Compound, Space group, Case, Functional, Result, lab value
1T-SnSe2, P-3m1, +1.5% uniaxial strain along [11-20], PET-OMat-S+D3(BJ) (machine-learned potential), volume 25.3 Å³ per atom, unstrained SnSe2 (P-3m1): volume 25.74 Å³/atom (diffraction)
InSb₂S, P1̄, lattice parameters set to InSb₂Se values, HSE06 hybrid DFT, theoretical smallest direct gap 1.102 eV, -
RuSbAs, Pmn2₁, -, HSE06 hybrid DFT, elastic Debye temperature 434.1 K, -
CdZn₄Te₅, R3m, -, DFT-LDA, electron effective mass 0.08 electron masses, -